First-principles data

With DD-RSH-CAM, we obtain for the neutral V(Na) defect (site 1 of 2) in sodium strontium tin iodide Na2SrSnI6 (R3) (40-atom supercell) a calculated width of the largest electronic gap close to EF of 3.317 eV, a net spin magnetization integrated over the cell of 1 Bohr magnetons and a maximum local spin moment of 0.066 Bohr magnetons.

With DFT (r2SCAN), we obtain for the (100) surface of BaAuIn2Ge (I4mm) (4.7 Å film) a DOS near EF (about ±0.2 eV) of 0.510 states/eV per atom.

With DFT (r2SCAN), we obtain for Ni2CuSn intermetallic (P4/mmm) a DOS near EF (about ±0.4 eV) of 0.491 states/eV per atom.

With DFT (r2SCAN), we obtain for ordered Cd0.2Zn0.8O (I-4) a calculated Eg of 0.8 eV.

Calculations on the (010) surface of TiPt2 (Immm) (9.4 Å film) with DFT-PBEsol yield a calculated Eg of 0.0 eV.

With DFT-PBEsol, we obtain for the neutral V(Ru) defect (next to 6 Al and 3 U) in URuAl intermetallic (P-62m) (27-atom supercell) a DOS near EF (about ±0.4 eV) of 1.886 states/eV per atom, an electron spin polarization in an energy window around EF of 44.93 %, a net spin magnetization integrated over the cell of 12.5 Bohr magnetons and a maximum local spin moment of 1.294 Bohr magnetons.

With DFT (r2SCAN), we obtain for FrK2Ag3Bi2 intermetallic (R-3m) a hole eff. mass (directional harmonic avg.) of 0.485 m₀, a Hill shear modulus of 10.55 GPa, an isotropic Young's modulus in the Voigt–Reuss–Hill (VRH) scheme of 26.67 GPa, an elastic stiffness constant C11 of 31.86 GPa, an elastic stiffness constant C12 of 12.81 GPa and an elastic stiffness constant C13 of 13.43 GPa.

Calculations on the neutral V(Ru) defect (13-fold site) in tungsten ruthenium silicide WRu3Si2 (P4/mmm) (24-site supercell, all Δμ = 0 relative to the elemental phases) with BLYP (remark: doubtful: it includes the strain energy of another functional's geometry) yield a defect formation enthalpy ΔHf of 1.4 eV.

Calculations on the O(C) defect (site 3 of 3) in moissanite-6H (carborundum) (1 out of 24) with AM05 (remark: doubtful: the cell, or its vacuum, may be too small for this result) yield a calculated width of the largest electronic gap close to EF of 0.267 eV and a calculated HOMO-LUMO gap of 0.267 eV. When undoped SiC (6H, P63mc) is measured, the band gap is 2.86 eV (300 K).

With DFT (r2SCAN), we obtain for Y10CdAg intermetallic (I4/mmm) a polycrystalline shear wave velocity of 2.012 km/s and a Debye temperature from elastic constants of 213.5 K.

With HISS, we obtain for CdAlBiTe (Cm) a calculated Eg of 1.0 eV.

Calculations on the (110) facet of chalcopyrite CGSe (I-42d) (film 4.0 angstroms in thickness) with DFT-PBEsol yield a calculated Eg of 1.9 eV. As measured, bulk CuGaSe2 (chalcopyrite, I-42d) has a band gap of 1.7 eV.

With r2SCAN+SOC, we obtain for the Pb(Bi) defect in Bi1 C2 Sc4 (R-3m) (1 out of 4) a DOS near EF (about ±0.4 eV) of 0.547 states/eV per atom.

Calculations on the (110) facet of Cl2 F1 Rb1 (P4/mmm) (film 11.2 angstroms in thickness) with EV93 yield an ionization potential of 5.9 eV.

Calculations on the neutral V(Sn) defect in RuZnSn4 intermetallic (I4/mcm) (24-atom supercell) with MS-B86bl yield a DOS near EF (about ±0.4 eV) of 0.298 states/eV per atom.

With DFT-PBEsol, we obtain for the (100) facet of TiWCu intermetallic (P4/nmm) (film 4.7 angstroms in thickness) a specific surface energy of 2.9 J m⁻².

With DFT-PBEsol, we obtain for MnRuNiGa intermetallic (F-43m) a magnetic moment of 1.0 μ_B/atom.

Calculations on the Au(Ag) defect in silver aluminium oxide (Pna21) (1 out of 8) with hybrid DFT (HSE06) yield a calculated width of the largest electronic gap close to EF of 2.328 eV and a calculated HOMO-LUMO gap of 2.328 eV. When undoped AgAlO2 (Pna21) is measured, the band gap is 2.95 eV (powder).

Calculations on the neutral V(Ge) defect in Ge3 La1 Pt6 Si1 (P-6m2) (33-atom supercell) with DFT-PBEsol yield a DOS near EF (about ±0.4 eV) of 0.421 states/eV per atom.

With DFT (LDA), we obtain for a neutral Po vacancy in Rb2ZnPo2 (Ibam) (30-atom cell, from the pure elements) (remark: doubtful: it includes the strain energy of another functional's geometry) a defect formation enthalpy ΔHf of 2.2 eV.

With DFT-PBEsol, we obtain for Co5Ga6 intermetallic (C2/m) a lattice parameter a of 6.860 Å, a lattice parameter b of 12.01 Å and a lattice parameter c of 4.011 Å.

With DFT-PBEsol, we obtain for the Na(Ca) defect in calcium vanadium oxide Ca6VO8 (Fm-3m) (1 out of 12) a net spin magnetization integrated over the cell of 1 Bohr magnetons and a maximum local spin moment of 0.420 Bohr magnetons.

Calculations on the S(Si) defect in Ca3 O1 Si1 (Imma) (1 out of 6) with optPBE-vdW yield an energy of substitution of -0.7 eV.

Calculations on the Pb(Al) defect in Al1 Ga1 S2 Se1 (Cm) (1 out of 6) with r2SCAN+rVV10 yield a net spin magnetization integrated over the cell of 1 Bohr magnetons and a maximum local spin moment of 0.223 Bohr magnetons.